Simulation summary

orthorhombic cesium yttrium tantalum oxide (CsYTa$_{2}$O$_{7}$) in Pmc2$_{1}$
functional: HSE06
theoretical band gap: 4.9 eV

orthorhombic scandium cobalt nickel silicide (Sc$_{2}$Co$_{2}$NiSi) in Cmcm, (112) slab
functional: RPBE
adsorption energy of whole N2 in RPBE: -0.95 eV

orthorhombic barium nickel hydride (Ba$_{2}$NiH$_{4}$) in Pnma
functional: r2SCAN+rVV10
theoretical band gap: 1.3 eV

Sr5PbIr4O18 in P1
functional: HSE06
theoretical band gap: 1.8 eV

triclinic potassium cadmium telluride (K$_{12}$Cd$_{6}$Te$_{11}$) in P1
functional: r²SCAN
formation energy: -1.0 eV per atom

orthorhombic Sc$_{4}$TeS$_{2}$ in Cmcm
functional: r²SCAN
shear modulus: 35 GPa
Young's modulus: 93 GPa

monoclinic K(H$_{2}$S)(SeH) in Cm
functional: HSE06
theoretical band gap: 4.2 eV

Ba2GaZrO5F in P4mm
functional: HSE06
formation energy: -3.0 eV per atom

monoclinic RbMgSiTe$_{3}$ in C2/m, (110) slab
functional: HSE06, as a correction to r2SCAN+rVV10
ionisation energy by HSE06: 5.18 eV
electron affinity by HSE06 at the most stable face: 2.56 eV

monoclinic Mo-Co-Au compound Mo$_{3}$Co$_{2}$Au$_{3}$ in P2/m
functional: r²SCAN
density: 13.65 g/cm³
energy above competing phases: 166 meV/atom
cohesive energy: 4.41 eV/atom
states at Fermi level: 0.72 per eV per atom

rhombohedral calcium nitride (Ca$_{2}$N) in R-3m, (01-18) slab
functional: r2SCAN+rVV10
work function: 2.6 eV
observed: Ca2N (R-3m): work function 2.6 eV (photoemission)

rhombohedral scandium indium nitride (Sc$_{2}$In$_{2}$N) in R-3m, (10-14) slab
functional: r²SCAN
surface energy: 0.9 J/m²

w-BN
functional: r²SCAN
density: 3.49 g/cm³
energy above competing phases: 78 meV/atom
cohesive energy: 6.79 eV/atom
observed: density 3.48 g/cm³ (wurtzite, 300 K); BN (phase not stated): cohesive energy 309 kcal/mol

α-ThSiO$_{4}$
functional: r²SCAN
density: 6.65 g/cm³
energy above competing phases: -19 meV/atom
cohesive energy: 7.29 eV/atom
observed: density 6.7 g/cm³ (tetragonal, 298 K)

monoclinic BiSc$_{3}$Ge$_{6}$Se$_{12}$ in C2/m
functional: r2SCAN+rVV10
net magnetic moment: 0.0 μB per atom

MoSb2O8 in P-1
functional: r²SCAN
density: 4.83 g/cm³
cohesive energy: 4.65 eV/atom

cubic potassium fluoride (KF) in Fm-3m
functional: r2SCAN, at 300 K with vibrations
volume at 300 K with vibrations by r2SCAN: 19.40 Å³ per atom
observed: volume 19.11 Å³/atom (diffraction)

orthorhombic cesium cadmium phosphide (CsCdP) in Cmcm
functional: r²SCAN
density: 4.04 g/cm³
energy above competing phases: 111 meV/atom
cohesive energy: 2.07 eV/atom

triclinic strontium molybdenum oxide (SrMo$_{2}$O$_{7}$) in P-1
functional: r²SCAN
shear modulus: 30 GPa
Young's modulus: 74 GPa

orthorhombic Fe-Tc-In compound Fe$_{2}$TcIn in Cmcm
functional: r²SCAN
mean surface energy of the equilibrium shape: 0.77 J/m²
share of the equilibrium shape on its main form of face: 71 %
flatness of the equilibrium shape: 4.63
elongation of the equilibrium shape: 1
sphericity of the equilibrium shape: 0.63
formation energy of a 5 nm particle: 0.158 eV per atom

tetragonal tantalum tungsten nickel nitride (Ta$_{3}$WNi$_{2}$N) in I4$_{1}$/amd
functional: r²SCAN
shear modulus: 135 GPa
Young's modulus: 349 GPa

SrZr4N5 in C2/m
functional: PBEsol
bulk modulus: 211 GPa

NiAs-type NiBi, (20-21) slab, spin-restricted
functional: r²SCAN
surface energy: 0.6 J/m²

Cu2Th3S7 in P63
functional: r²SCAN
bulk modulus: 87 GPa

Mg4ScHf3N8 in R-3m
functional: r²SCAN
volume: 11 Å³ per atom

tetragonal Zr-W-Al compound ZrW$_{4}$Al in P4/nmm, (001) slab
functional: r²SCAN
work function: 3.4 eV

monoclinic Mo-Pt compound MoPt$_{3}$ in C2/m
functional: r²SCAN
formation energy: -0.3 eV per atom

trigonal actinium oxide (Ac$_{3}$O$_{4}$) in P-3m1, (01-12) slab
functional: r²SCAN
work function: 2.2 eV

InBH4 in F-43m
functional: r2SCAN+rVV10
density: 2.89 g/cm³
energy above competing phases: 95 meV/atom
cohesive energy: 3.02 eV/atom

orthorhombic GeVO$_{4}$ in Cmmm
functional: r²SCAN
mean surface energy of the equilibrium shape: 1.04 J/m²
share of the equilibrium shape on its main form of face: 32 %
flatness of the equilibrium shape: 1.15
elongation of the equilibrium shape: 1.4
sphericity of the equilibrium shape: 0.87
formation energy of a 5 nm particle: -2.128 eV per atom

orthorhombic magnesium nickel rhodium arsenide (Mg$_{2}$NiRhAs$_{2}$) in Pmn2$_{1}$
functional: r²SCAN
volume: 16 Å³ per atom

La2NiGaO6 in P21/c
functional: r2SCAN+U
net magnetic moment: 0.1 μB per atom